Crystal  Space group  Case  Method  Remark  Result  lab value
CaTiO₃ (calcium titanium trioxide)  Imma  neutral Ti-site vacancy (VTi), 40-atom host supercell  DD-r2SCANH  -  calculated widest gap near the Fermi level 1.592 eV; calculated gap between filled and empty levels 0.000 eV; net spin moment of the cell 4 μB; largest spin moment on one atom 0.796 μB  undoped CaTiO3 (perovskite, Pnma): band gap 3.5 eV (approximate)
In6Ga2TeSe7  -  Cd substituting for In (site 3 of 6) in a sheet, 1 in 12  HSE06  -  calculated widest gap near the Fermi level 1.250 eV; calculated gap between filled and empty levels 0.690 eV; net spin moment of the cell 1 μB; largest spin moment on one atom 0.155 μB  -
delafossite silver indium oxide  R3̄m  substitutional Ca on the Ag site (CaAg), 1 in every 7 substituted  HSE06  -  calculated widest gap near the Fermi level 1.540 eV; calculated gap between filled and empty levels 0.000 eV  undoped AgInO2 (α, delafossite, R-3m): band gap 1.9 eV
Mn₃Rb₂Se₄  Ibam  neutral Mn interstitial (Mnᵢ), 36-atom host supercell  HSE06  not the ground state  calculated widest gap near the Fermi level 1.344 eV; calculated gap between filled and empty levels 0.141 eV; net spin moment of the cell 63 μB; largest spin moment on one atom 4.574 μB  -
Al₃In₄N₇  I4̄m2  -  PBEsol  -  calculated widest gap near the Fermi level 0.767 eV; calculated gap between filled and empty levels 0.767 eV  -
Bi₂O₂Se (bismuth oxyselenide)  I4/mmm  -  HSE06  -  calculated widest gap near the Fermi level 1.103 eV; calculated gap between filled and empty levels 1.103 eV  -
Cl₃Rb  R3̄m  -  DD-r2SCANH  -  calculated widest gap near the Fermi level 6.248 eV; calculated gap between filled and empty levels 6.248 eV  -
BrFILa  R3m  substitutional Cl on the I site (ClI), 1 in every 7 substituted  r2SCAN+D3(BJ)  -  calculated widest gap near the Fermi level 3.421 eV; calculated gap between filled and empty levels 3.421 eV  -
ordered Cd₀.₇₅Zn₀.₂₅Se₀.₅Te₀.₅  Amm2  substitutional As on the Te site (AsTe), 1 in every 8 substituted  HSE06  -  calculated widest gap near the Fermi level 1.122 eV; calculated gap between filled and empty levels 0.000 eV  -
BiCsNb₂O₇  Pmc2₁  substitutional S on the O site (SO) (site 4 of 4), doped with 3.57% sulfur  HSE06  -  calculated widest gap near the Fermi level 3.156 eV; calculated gap between filled and empty levels 3.156 eV  -
MgMnTeO6  P312  -  r2SCAN+rVV10  not the ground state  calculated widest gap near the Fermi level 2.181 eV; calculated gap between filled and empty levels 2.181 eV  -
F₆Li₂MgMn  R3  neutral Mn antisite on the Mg site (MnMg), 40-atom host supercell  r2SCAN+rVV10  -  calculated widest gap near the Fermi level 3.421 eV; calculated gap between filled and empty levels 3.421 eV  -
Y2Sc4InN7  Imm2  neutral In-on-Y antisite (site 2 of 2), 28-atom cell  r2SCAN+SOC  -  calculated widest gap near the Fermi level 1.107 eV; calculated gap between filled and empty levels 1.107 eV  -
Ga7AlP3As5  Cm  -  HSE06  -  calculated widest gap near the Fermi level 1.847 eV; calculated gap between filled and empty levels 1.847 eV  -
FeMg₄Se₈Te₈Zn₁₁  P3m1  -  HSE12  doubtful  calculated widest gap near the Fermi level 1.906 eV  -
Ba₄O₁₀Zr₃  I4/mmm  substitutional P on the O site (PO) (site 3 of 4), 1 in every 20 substituted  DD-RSH-CAM  doubtful: the run may have ended in a false, metastable or unconverged electronic or spin state  calculated widest gap near the Fermi level 2.060 eV; calculated gap between filled and empty levels 0.000 eV  -
MgMoN₂  P6₃/mmc  substitutional Se on the N site (SeN), 1 in every 16 substituted  r2SCAN+SOC  doubtful  calculated widest gap near the Fermi level 0.421 eV  -
BaBr₅CsLi₂  P4/mmm  substitutional Se on the Br site (SeBr) (6-fold site), 1 in every 20 substituted  HSE06  doubtful: the run may have ended in a false, metastable or unconverged electronic or spin state  calculated widest gap near the Fermi level 3.709 eV; calculated gap between filled and empty levels 0.000 eV  -
OsSbTe  P2₁/c  substitutional Ir on the Os site (IrOs), 1 in every 16 substituted  HSE06  -  calculated widest gap near the Fermi level 0.838 eV; calculated gap between filled and empty levels 0.000 eV  -
Pb3Bi2S6  C2/m  Sn substituting for Bi (site 2 of 2), 12.5% Sn  HSE06  doubtful  calculated widest gap near the Fermi level 0.559 eV  -
HgZn5SeTe5  Cm  neutral Te vacancy (site 2 of 5), 36-atom cell  HSE06  -  calculated widest gap near the Fermi level 1.368 eV; calculated gap between filled and empty levels 1.368 eV  -
Cd4OF6  P42/nmc  Cl substituting for F (site 1 of 2), 1 in 24  HSE12s  -  calculated widest gap near the Fermi level 4.060 eV; calculated gap between filled and empty levels 4.060 eV  -
Li₃TaO₄ (trilithium tantalate)  I4̄3m  -  HSE06  -  calculated widest gap near the Fermi level 6.039 eV; calculated gap between filled and empty levels 6.039 eV  Li3TaO4 (alloy, Fm-3m): band gap 4.65 eV
ordered ZnSe₀.₇₅Te₀.₂₅  Amm2  neutral Zn-site vacancy (VZn) (next to 3 Se and 1 Te), 32-atom host supercell  r2SCAN+D3(BJ)  doubtful: the moment doesn't fit the electron count, so bands are partly filled on this k-mesh  calculated widest gap near the Fermi level 1.458 eV; calculated gap between filled and empty levels 0.000 eV  -
tetragonal perovskite lead(II) titanate  -  -  DD-RSH-CAM  -  calculated widest gap near the Fermi level 3.637 eV; calculated gap between filled and empty levels 3.637 eV  -
CClO₂Pb  C2/m  substitutional I on the Cl site (ICl), 1 in every 8 substituted  GW (G₀W₀@HSE06)  -  calculated widest gap near the Fermi level 5.324 eV; calculated gap between filled and empty levels 5.324 eV  -
CaO₈P₂Sr₂  R3̄m  substitutional Ge on the P site (GeP), 1 in every 8 substituted  DD-RSH-CAM  doubtful: the run may have ended in a false, metastable or unconverged electronic or spin state  calculated widest gap near the Fermi level 7.911 eV; calculated gap between filled and empty levels 0.000 eV; largest spin moment on one atom 0.732 μB  -
ZrGeO₄ (zirconium orthogermanate)  C2/c  -  MS2  -  calculated widest gap near the Fermi level 4.325 eV; calculated gap between filled and empty levels 4.325 eV  -
ordered W₀.₇₅Mo₀.₂₅S₁.₅Se₀.₅  P6̄m2  neutral W-site vacancy (VW) (next to 6 S), 36-atom host supercell  HSE06  -  calculated widest gap near the Fermi level 0.922 eV; calculated gap between filled and empty levels 0.922 eV  -
AlK₂NaP₂  Ibam  substitutional Hg on the Na site (HgNa), doped with 25% mercury  PBEsol  -  calculated widest gap near the Fermi level 0.560 eV; calculated gap between filled and empty levels 0.000 eV  -
CdZn5S2Se4  P1  -  HSE06  -  calculated widest gap near the Fermi level 2.412 eV; calculated gap between filled and empty levels 2.412 eV  -
Ca₄IrO₆  R3̄c  substitutional Ba on the Ca site (BaCa) (6-fold site), 1 in every 16 substituted  TM  -  calculated widest gap near the Fermi level 2.401 eV; calculated gap between filled and empty levels 0.000 eV  -